{"formula": "CeTe2I2", "sg": "C2/m", "xc": "r2SCAN+rVV10", "ΔHf [eV/atom]": -1.10}
{"formula": "Nb3Co4Be7B", "sg": "Fm-3m", "xc": "r2SCAN meta-GGA", "remark": "the magnetic order is undecided", "largest atomic magnetic moment [Bohr magnetons]": 0.35, "magnetization [T]": 0.00, "spin polarization ratio at the Fermi energy (absolute value) [%]": 0.00, "energy of the lowest non-ferromagnetic order relative to the ferromagnetic state [meV per magnetic atom]": -0.8}
{"formula": "KHf5Ta3Sb4S24", "sg": "P312", "xc": "r2SCAN meta-GGA", "volumetric mass density [g/cm^3]": 4.17, "E_compound − E_competing phases [meV atom⁻¹]": 23, "crystal binding energy relative to isolated atoms [eV/atom]": 4.89}
{"formula": "Y5Ru2Rh2", "sg": "I4/mmm", "xc": "r2SCAN+rVV10", "ΔHf [eV/atom]": -0.57}
{"formula": "TaRh6In5", "sg": "P4/mmm", "xc": "r2SCAN meta-GGA", "volumetric mass density [g/cm^3]": 11.59, "E_compound − E_competing phases [meV atom⁻¹]": 14, "crystal binding energy relative to isolated atoms [eV/atom]": 4.91, "density of states at the Fermi energy [per eV per atom]": 0.42}
{"formula": "(101)-oriented CuInSeS surface", "sg": "I2_12_12_1", "xc": "r2SCAN meta-GGA", "surface energy per unit area [J/m²]": 0.47}
{"formula": "Ag2SiS3", "sg": "P2_1/c", "xc": "HSE06 hybrid DFT", "calculated bandgap [eV]": 2.53}
{"formula": "NaLiCdSiSe4", "sg": "Pc", "case": "(010) surface, against: water", "xc": "band alignment (HSE06, as a correction to r2SCAN+rVV10)", "energy difference EC − E(H⁺/H₂) at pH 7 (HSE06, vacuum scale) [eV]": 1.28, "band-edge overpotential for oxygen evolution χ(O₂) at pH 7 (HSE06) [eV]": 0.28, "lower of the HER and OER driving forces at pH 7 for the most stable facet (HSE06) [eV]": 0.28}
{"formula": "TiSiN2", "sg": "Pmma", "xc": "r2SCAN meta-GGA", "volumetric mass density [g/cm^3]": 4.44, "E_compound − E_competing phases [meV atom⁻¹]": 438, "crystal binding energy relative to isolated atoms [eV/atom]": 5.83}
{"formula": "NiHfO3", "sg": "R-3", "case": "neutral O vacancy", "xc": "r2SCAN+U", "ΔM_tot per vacancy [Bohr magnetons]": 0.00}
{"formula": "GaCrO3", "sg": "C2/c", "xc": "r2SCAN+U", "volumetric mass density [g/cm^3]": 5.35, "E_compound − E_competing phases [meV atom⁻¹]": 1}
{"formula": "V2WSi", "sg": "P4_2/mmc", "xc": "r2SCAN meta-GGA", "net spin moment [Bohr magnetons per atom]": 0.00}
{"formula": "Be3Al2C3", "sg": "Cm", "xc": "HSE06 with spin-orbit coupling", "Eg,dir − Eg (HSE06+SOC) [eV]": 0.19, "spin–orbit lowering of the HSE06 gap Eg [eV]": 0.00}
{"formula": "Ge2MoN4", "sg": "Imma", "xc": "HSE06 hybrid DFT", "calculated bandgap [eV]": 0.00}
{"formula": "beta-molybdenum ditelluride", "xc": "r2SCAN+D4", "mean atomic volume [A^3/atom]": 26.3, "experiment": "MoTe2 (P63/mmc): volume = 24.96 Å³/atom (diffraction)"}
{"formula": "LuScSb2", "sg": "I41/amd", "case": "(001) surface", "xc": "r2SCAN+rVV10", "work function φ [eV]": 4.29}
{"formula": "Si3As2H6", "sg": "I2_13", "case": "point defect V(Si)[0]", "xc": "r2SCAN meta-GGA", "ΔM_tot per vacancy [Bohr magnetons]": 0.00}
{"formula": "Np4Te5", "sg": "I4/m", "xc": "r2SCAN meta-GGA", "volumetric mass density [g/cm^3]": 8.36, "E_compound − E_competing phases [meV atom⁻¹]": 10, "crystal binding energy relative to isolated atoms [eV/atom]": 4.59, "density of states at the Fermi energy [per eV per atom]": 0.54}
{"formula": "K3Mg2Cl7", "sg": "I4/mmm", "xc": "HSE06 hybrid DFT", "calculated direct band gap [eV]": 6.59}
{"formula": "WAs2O7", "sg": "P1", "xc": "r2SCAN+U", "K0 [GPa]": 28}
{"formula": "Sr2MgOsSi2", "sg": "P4/nmm", "xc": "r2SCAN meta-GGA", "K0 [GPa]": 52}
{"formula": "NaZnAl13Te20", "sg": "P1", "xc": "r2SCAN meta-GGA", "K0 [GPa]": 20}
{"formula": "Ca2Mg6ZnN6", "sg": "P6_3/mmc", "xc": "HSE06 hybrid DFT", "calculated bandgap [eV]": 2.65}
{"formula": "Cs2TeO4 (cesium tellurate)", "sg": "Pnma", "xc": "PBE0", "calculated bandgap [eV]": 5.66}